* SiGe [Pmma]: MS2 Voigt–Reuss–Hill shear modulus 62.20 GPa, E_Hill 151.2 GPa
* Ta2NbCN2 [Pm], +3% biaxial strain in the (100) plane: DFT-PBE average volume per atom 12.3 Å³/atom
* Co3N [P6322]: DFT-PBE mean distance to the closest neighbouring atom 1.879 Å, a 4.553 Å, lattice parameter c 4.334 Å, mean Co-site bond distance (CN = 2) 1.879 Å
* BiIn [Pmmn], -3% biaxial strain in the (001) plane: DFT-PBEsol calculated bandgap 0.00 eV
* TaHfCN [P3m1]: DFT-PBEsol N(E) within ~0.2 eV of EF 0.670 states/eV per atom, avg. Fermi velocity vF 3.208 10⁵ m/s
* cubic AlLaO3 [Pm-3m], +2.4% biaxial strain in the (001) plane: DFT-PBE average volume per atom 11.5 Å³/atom; vs experiment: unstrained AlLaO3 (Pm-3m): volume 11.11 Å³/atom (diffraction)
* Nb2O5 [Pmmn]: DFT-r2SCAN electron effective mass m* 0.66 m_0; vs experiment: Nb2O5 (α): electron mass 4 m_e (oxygen-deficient, n-type, Seebeck effect)
* SnGe [P6_3mc]: GFN1-xTB (tight binding) Voigt–Reuss–Hill shear modulus 23.35 GPa, E_Hill 62.53 GPa, single-crystal elastic constant C11 97.57 GPa, single-crystal elastic constant C12 53.36 GPa, single-crystal elastic constant C13 40.55 GPa, single-crystal elastic constant C33 118.0 GPa
* PtSn4 [Ccce], +1.5% biaxial strain in the (001) plane, other dimensions held: DFT-PBEsol (remark: doubtful) strain energy 4.471 meV per atom
* PbCdTe2O6 [Pm]: DFT-PBEsol electron effective mass m* 1.47 m_0
* L12 Rh3Ta [Pm-3m]: DFT-PBEsol wavenumber of the lowest-lying optical phonon at the Brillouin zone centre (negative if imaginary) 132.0 cm^-1
* Mo3WS4Se4 [Pm], -1% biaxial strain in the (001) plane: rev-vdW-DF2 a 5.542 Å, lattice parameter b 3.202 Å, lattice parameter c 12.79 Å, volumetric mass density 6.700 g/cm3, mean distance to the closest neighbouring atom 2.448 Å, minimum first-shell distance around S 2.405 Å
* Ba2ZrSnO6 [Fm-3m], at 8 GPa: rigid-ion Morse (force field) enthalpy with the P4/mmm phase taken as zero -1.92 meV per atom
* PbHfBa2O6 [P4/mmm], +2.4% uniaxial strain along [001]: DFT-r2SCAN (remark: doubtful) hole effective mass (harmonic mean over directions) 0.848 m_0
* Co3Fe [Cmmm]: DFT-PBEsol a 4.932 Å, lattice parameter b 6.945 Å, lattice parameter c 2.473 Å, volumetric mass density 9.123 g/cm3, mean distance to the closest neighbouring atom 2.462 Å, minimum nearest-neighbour distance for Co 2.462 Å
* TaScO4 [P-4m2]: DFT-r2SCAN heat of formation -3.34 eV per atom
* AgNbO3 [Fd-3m]: DFT-r2SCAN heat of formation -2.01 eV per atom
* cubic TiPbO3, started as Pmmm: DFT-PBE average volume per atom 12.5 Å³/atom; vs experiment: TiPbO3 (P4mm): volume 12.67 Å³/atom (158 K, diffraction)
* Ba2SrTi3O9 [P4/mmm]: DFT-r2SCAN average volume per atom 12.5 Å³/atom
* IrMgP2 [R3m], at 2 GPa: DFT-PBE ΔV/V0 -2.187 %
* IrO2 [Pa-3]: DFT (LDA) Hill-averaged Poisson ratio 0.301, longitudinal wave velocity of the polycrystalline aggregate 6.550 km s⁻¹, transverse wave speed cT in a polycrystalline solid 3.495 km s⁻¹, Debye temperature from elastic wave velocities 551.4 K
* Zr2Hf5N7 [C2/m], at 3 GPa: DFT-PBE average volume per atom 11.7 Å³/atom
* YGe2TaO6 [Fm-3m]: vdW-DF-C09 calculated smallest direct gap 1.277 eV
* Ba2ZnMoO6 [Fm-3m]: revPBE average volume per atom 14.0 Å³/atom